DFT results

[DFT (r2SCAN)] wolframite-type InTaO₄, -0.5% biaxial strain in the (001) plane: strain-induced change in total energy = 0.579 meV atom⁻¹, ⟨σ∥⟩ (tension positive) = -1.546 GPa
[r2SCAN+D3(BJ)-ATM] MgSc₂SiN₄ in I-42m, tetragonal (remark: without LO-TO splitting): maximum zone-center phonon frequency (no LO-TO splitting) = 779 cm-1
[vdW-DF-cx] Ta₂Mo₂CN₃ in Pmm2, orthorhombic: electronic density of states near the Fermi level (within about 0.2 eV) = 0.346 states/eV per atom
[r2SCAN+D3(BJ)] BF₂ in P2₁/c, monoclinic, at 1 GPa: a = 4.584 Å, length of lattice vector b = 6.237 Å, c-axis lattice parameter = 6.224 Å, density ρ = 2.247 g/cm3, average nearest-neighbor distance = 1.321 Å, shortest bond length from F to its first coordination sphere = 1.318 Å; vs experiment: BF2 (P21/c): a = 4.826 Å (single crystal, single-crystal X-ray diffraction, on the paper's own axes); BF2 (monoclinic, P21/c) at ambient pressure: density = 1.92 g/cm³ (calculated from crystal structure)
[DFT (r2SCAN)] Sb₄O₇ in P-1, triclinic: electron effective mass m* = 0.85 mₑ
[DFT (LDA)] ZrTiPd in P4/nmm (remark: doubtful: it includes the strain energy of another functional's geometry): E_form = -0.4 eV/atom
[DFT (LDA)] RbMg₄SbBi₂ in P4/mmm, tetragonal: bulk modulus = 26 GPa
[hybrid DFT (HSE06)] Ba₄Zn in I4/mmm, tetragonal: E_form = -0.1 eV/atom